Simulation summary

With r²SCAN, we obtain for FeSc<sub>2</sub>CaS<sub>6</sub> [R-3, no. 148] a ρ of 3.010 g cm⁻³, a mean nearest-neighbour distance of 2.424 angstrom, an a-axis length of 6.573 angstrom, a c of 16.73 angstrom and an avg. NN distance at the S site (4 neighbors) of 2.572 angstrom.
Calculations on GeSnO<sub>3</sub> [Pm-3m, no. 221] with mBJ yield a strong optical absorption onset E<sub>onset</sub> at 10 μm⁻¹ of 3.866 eV, an optical reflectivity at a wavelength of 589 nm of 18.09 %, a refractive index at a wavelength of 589 nm of 2.480, an optical constant k at λ = 589 nm of 0.000, a refractive index at a wavelength of 193 nm of 0.947 and an optical constant k at λ = 193 nm of 1.954.
With MGGAC, we obtain for Sn<sub>2</sub>Rh [I4/mcm, no. 140] (-2% (110) biaxial strain) a DOS near E<sub>F</sub> (about ±0.2 eV) of 0.346 states/eV per atom.
With r²SCAN, we obtain for InGa3BP5 [R3m] (-1.5% biaxial strain in the (11-20) plane) an energy relative to the unstrained structure of 5.562 meV/atom and a mean biaxial stress (tension positive) of -3.027 GPa.
Calculations on Al<sub>3</sub>Ir<sub>4</sub>Fe [P4/mmm, no. 123] with r²SCAN+rVV10 yield a DOS near E<sub>F</sub> (about ±0.2 eV) of 0.440 states/eV per atom, a spin polarization ratio near the Fermi energy of -49.75 % and a largest on-site spin moment of 3.435 μB.
With vdW-DF, we obtain for Ga<sub>2</sub>TeSe [P3m1, no. 156] (remark: doubtful: the gap is so narrow that the bands may be inverted) a hole effective mass (harmonic mean over directions) of 0.174 m0.
With TM, we obtain for NbAg5 [P4/mmm] an optical reflectivity at a wavelength of 589 nm of 66.99 %, a refractive index at a wavelength of 589 nm of 1.668, an optical constant k at λ = 589 nm of 3.618, a refractive index at a wavelength of 193 nm of 1.010 and an optical constant k at λ = 193 nm of 1.549.
Calculations on W<sub>2</sub>Hf<sub>2</sub>SSe<sub>7</sub> [P3m1, no. 156] with rev-vdW-DF2 yield a ρ of 8.204 g cm⁻³, a mean nearest-neighbour distance of 2.587 angstrom, an a-axis length of 3.537 angstrom and an avg. NN distance at the W site (6 neighbors) of 2.578 angstrom.
Calculations on nickel(II) telluride [I4/m, no. 87] with SevenNet-l3i5 (machine-learned potential) yield a single-crystal elastic constant C44 of 27.80 GPa, a Poisson's ratio (Voigt–Reuss–Hill average) of 0.387, a longitudinal wave velocity of the polycrystalline aggregate of 3.621 km s⁻¹, a polycrystalline transverse sound velocity of 1.556 km s⁻¹ and a Debye temperature Θ<sub>D</sub> from the average sound velocity of 193.6 K.
Calculations on Rb<sub>2</sub>Sb<sub>2</sub>TeSe<sub>3</sub> [P1, no. 1] with HSE06 yield a computed direct gap E<sub>g</sub>,dir of 2.074 eV.
With rev-vdW-DF2, we obtain for InAlSc<sub>2</sub>S<sub>6</sub> [Cm, no. 8] a formation energy per atom of -1.44 eV/atom.
Calculations on CsKPdSi2 [P-6m2] with HSE12 yield a computed direct gap E<sub>g</sub>,dir of 1.170 eV.
Calculations on Cr<sub>2</sub>BaO<sub>5</sub> [Pmmn, no. 59] (uniaxial [001] strain of +1.5%) with HSE06 yield a computed direct gap E<sub>g</sub>,dir of 2.845 eV, an energy relative to the unstrained structure of 0.518 meV/atom and an applied uniaxial stress (σ > 0 for tension) of 0.797 GPa.
Calculations on Na3Cu3P2S8 [P1] with PBEsol yield a formation energy per atom of -0.59 eV/atom.
Calculations on C<sub>2</sub>N<sub>2</sub>O<sub>3</sub> [Pnma, no. 62] with rVV10 yield a hole effective mass (harmonic mean over directions) of 3.284 m0.
With mBEEF, we obtain for CsCaP [P4/nmm] (remark: doubtful) a hole effective mass (harmonic mean over directions) of 1.563 m0.
Calculations on RhThP [F-43m, no. 216] with r²SCAN yield a ρ of 9.263 g cm⁻³, a mean nearest-neighbour distance of 2.772 angstrom, an a-axis length of 6.402 angstrom and an avg. NN distance at the P site (4 neighbors) of 2.772 angstrom.
Calculations on Sr2Ta2O7 [Cmc21] (+1.5% uniaxial strain along [010]) with r²SCAN yield a volume of 14.2 Å³ per atom. In the lab, unstrained Sr2Ta2O7 (Cmc21) shows a volume of 13.84 Å³/atom (diffraction).
Calculations on CCl3F3Sn [C2/m] with rVV10 yield a volume of 22.9 Å³ per atom.
With PBEsol+D3, we obtain for GaHgCl<sub>4</sub> [P-1, no. 2] a computed direct gap E<sub>g</sub>,dir of 2.994 eV.
Calculations on TiAgCuAl [F-43m] with LDA yield a volume of 14.3 Å³ per atom.
With WC, we obtain for Pt2CuGa [P4/mmm] (remark: doubtful) a mean carrier speed at the Fermi energy of 5.162 10⁵ m/s.
With PBEsol, we obtain for Ni<sub>4</sub>TiZrHfAs<sub>3</sub>P [Pm, no. 6] (+2% (001) biaxial strain) (remark: doubtful: the average over energy may be far from the value at the Fermi level itself, and can even change the other way) a DOS near E<sub>F</sub> (about ±0.4 eV) of 0.424 states/eV per atom.
With PET-OMat-S (machine-learned potential), we obtain for InKCs<sub>2</sub>F<sub>6</sub> [Fm-3m, no. 225] (cell parameters taken from Cs<sub>2</sub>KNiF<sub>6</sub>) a bulk modulus K of 52 GPa.
Calculations on indium monoselenide [P6<sub>3</sub>/mmc, no. 194] (starting prototype: wurtzite) with LDA yield a DOS near E<sub>F</sub> (about ±0.2 eV) of 0.516 states/eV per atom and a mean carrier speed at the Fermi energy of 5.986 10⁵ m/s.
Calculations on hexagonal palladium silicide with r²SCAN+SOC yield a DOS near E<sub>F</sub> (about ±0.2 eV) of 0.202 states/eV per atom.
Calculations on CFN [Imm2] with rSCAN (remark: doubtful) yield a hole effective mass (harmonic mean over directions) of 4.119 m0.
With r²SCAN, we obtain for SnIn<sub>3</sub>Pt<sub>4</sub> [I4/mmm, no. 139] a DOS near E<sub>F</sub> (about ±0.2 eV) of 0.338 states/eV per atom, a Hill shear modulus of 11.53 GPa, a polycrystalline Young's modulus (Hill) of 33.75 GPa, a Poisson's ratio (Voigt–Reuss–Hill average) of 0.463, a longitudinal wave velocity of the polycrystalline aggregate of 3.410 km s⁻¹ and a polycrystalline transverse sound velocity of 0.895 km s⁻¹.
Calculations on In<sub>4</sub>LiY<sub>5</sub> [P4/mmm, no. 123] (uniaxial [100] strain of +2.4%) with r²SCAN yield a DOS near E<sub>F</sub> (about ±0.2 eV) of 0.694 states/eV per atom, an energy relative to the unstrained structure of -0.223 meV/atom and an applied uniaxial stress (σ > 0 for tension) of 0.079 GPa.
With TASK, we obtain for C<sub>5</sub>H<sub>8</sub>NO<sub>3</sub>PS [P2<sub>1</sub>/c, no. 14] (under 1.5 GPa pressure) (remark: doubtful) a hole effective mass (harmonic mean over directions) of 4.521 m0.
Calculations on AgSb [Cmcm, no. 63] with optPBE-vdW yield a volume of 23.6 Å³ per atom.
Calculations on K2SCl4I2 [I4/mmm] with LDA yield a volume of 27.0 Å³ per atom.